LDA predicts that a (100)-oriented surface of HfCoNiSi$_2$ [P4/nmm] (t$_{film}$ = 7.4 Å) (remark: doubtful: it includes the strain energy of another functional's geometry) has a surface energy of 2.8 J/m2.
WC predicts that a neutral vacancy on the Ga sublattice in alpha-Ga$_2$O$_3$ [R$\bar{3}$c] (Ga-rich limit, 40-atom supercell) (remark: doubtful: it includes the strain energy of another functional's geometry) has a defect formation energy of 9.4 eV.
PBEsol predicts that V substituting for Hf in C15 HfW2 [Fd-3m] (1 in 8) has a substitution energy of 1.7 eV.
PBEsol gives the (100) surface of HfZrO4 [P21] (15.3 Å film) an ionization energy of 7.3 eV.
LAK predicts that O-site Cl (4-fold site) in HfZr$_2$TiO$_8$ [Fmm2] (sublattice concentration 1/16) has a net spin moment of the cell of 1 μB and a largest spin moment on one atom of 0.880 μB.
Experiment gives CdTiO3 (R-3) a formation enthalpy of -1231 kJ/mol (298 K, Barin's thermochemical tables). MACE-MPA-0+D3(BJ) (machine-learned potential) gives ilmenite CdTiO3 [R-3] an energy of formation of -2.5 eV/atom.
PET-OMAD-S (machine-learned potential) gives Sr$_2$Hf$_2$Pb$_2$As [Cc] an elastic Debye temperature of 176.1 K.
rev-vdW-DF2 predicts that a 2D slab of SnGeSe$_2$ [Pmc2$_1$] (3 monolayers) has a cleavage energy of 0.5 J/m2.
vdW-DF-C09 predicts that Au-site Hg (4-fold site) in β-AuSe (sublattice concentration 1/16) has a density of states within about 0.4 eV of the Fermi level of 0.242 states/eV per atom.
PBE predicts that a (0001)-oriented surface of Ni$_2$Ga$_3$ [P$\bar{3}$m1] (t$_{film}$ = 14.8 Å) has a density of states within about 0.2 eV of the Fermi level of 0.291 states/eV per atom.
PBE gives a (110)-oriented surface of Ti$_2$ReRu [Fm$\bar{3}$m] (t$_{film}$ = 6.6 Å) a work function of 4.7 eV.
r2SCAN gives Se-site vanadium in glaserite-type K$_3$NaSe$_2$O$_8$ [P$\bar{3}$m1] (sublattice concentration 1/6) a net spin moment of the cell of 1 μB and a largest spin moment on one atom of 0.392 μB.
LDA predicts that a (010)-oriented surface of Zn$_2$HfSnO$_6$ [P2$_1$/c] (t$_{film}$ = 5.4 Å) has an electron affinity of 4.7 eV.
PBE gives In-site Mg in CuAu-I ordered InGaAs$_2$ [P$\bar{4}$m2] (sublattice concentration 1/8) a substitution energy of 0.0 eV.
r2SCAN gives ZnCd$_2$Hg$_3$S$_3$Te$_3$ [Cm] a density of 6.473 g/cm³, a mean distance to the nearest neighbour of 2.541 Å, a lattice constant a of 7.569 Å, a lattice constant b of 13.13 Å, a lattice constant c of 7.510 Å and a β of the conventional cell of 109.6 °.
PBEsol gives a (10$\bar{1}$0)-oriented surface of RuIr$_2$NiAl$_4$ [R$\bar{3}$m] (t$_{film}$ = 6.0 Å) a surface energy of 2.5 J/m2.
r2SCAN predicts that the (10-10) surface of Al2Cu [P-3m1] (14.7 Å film) (remark: doubtful: it includes the strain energy of another functional's geometry) has a surface energy of 1.2 J/m2.
PBEsol gives ZrTiSi$_2$ [Pmc2$_1$] a density of states within about 0.4 eV of the Fermi level of 0.371 states/eV per atom.
PET-OMat-S (machine-learned potential) gives the (10-10) surface of hexagonal diamond Sn [P63/mmc] (4.0 Å film, hydrogen-capped) a surface energy relative to the bulk and H2 molecules of 0.339 J/m².
r2SCAN predicts that S-site As in VMoS$_2$Te$_2$ [P$\bar{6}$m2] (As doping level: 25%) has a net spin moment of the cell of 2.383 μB and a largest spin moment on one atom of 1.280 μB.
vdW-DF-C09 gives a neutral vacancy on the Sb sublattice (site 3 of 3) in BiSb$_3$SeTe$_5$ [Cm] (30 atoms per supercell) (remark: doubtful) a net spin moment of the cell of 0.000 μB and a largest spin moment on one atom of 0.000 μB.
When TiP (P63/mmc) is measured, the formation enthalpy is -282.8 kJ/mol (298 K, relative to red phosphorus). LDA gives TiP [P63/mmc] (remark: doubtful: it includes the strain energy of another functional's geometry) an energy of formation of -1.3 eV/atom.
RPBE predicts that the neutral La self-interstitial in hexagonal La$_2$O$_3$ (30 atoms per supercell) (remark: doubtful: the moment doesn't fit the electron count, so bands are partly filled on this k-mesh) has a net spin moment of the cell of 0.624 μB and a largest spin moment on one atom of 0.148 μB.
LDA predicts that a (010)-oriented surface of Zn$_4$S$_3$Se [Cm] (t$_{film}$ = 9.6 Å) has an ionization energy of 6.0 eV.
PBEsol predicts that ZrLi [P4/nmm] has a volume of 21 Å³/atom.
PBEsol predicts that InGa$_3$AsPSb$_2$ [Cm] has a volume of 26 Å³/atom.
PBE predicts that a neutral vacancy on the N sublattice in SrN$_2$ [I4/mmm] (N-rich limit, 24-atom supercell) has a defect formation energy of 0.7 eV.
PBEsol+D3 gives LiO$_4$I [I4$_1$/a] (remark: doubtful: it relaxed to a cell whose proportions differ from the given one's by over 8%) an energy of formation of -0.6 eV/atom.
HSE06 gives MgAl$_2$N$_2$ [R$\bar{3}$m] a computed smallest direct gap of 2.452 eV.
MACE-MPA-0 (machine-learned potential) predicts that the (001) surface of C54 TiGe2 [Fddd] (11.0 Å film) has a surface energy of 1.4 J/m2.
PBEsol gives a (110)-oriented surface of B2 CoFe (t$_{film}$ = 12.1 Å) a work function of 4.9 eV.
PBEsol predicts that the (010) surface of CoCuGeSi [Pmc21] (11.5 Å film) has a density of states within about 0.2 eV of the Fermi level of 0.541 states/eV per atom.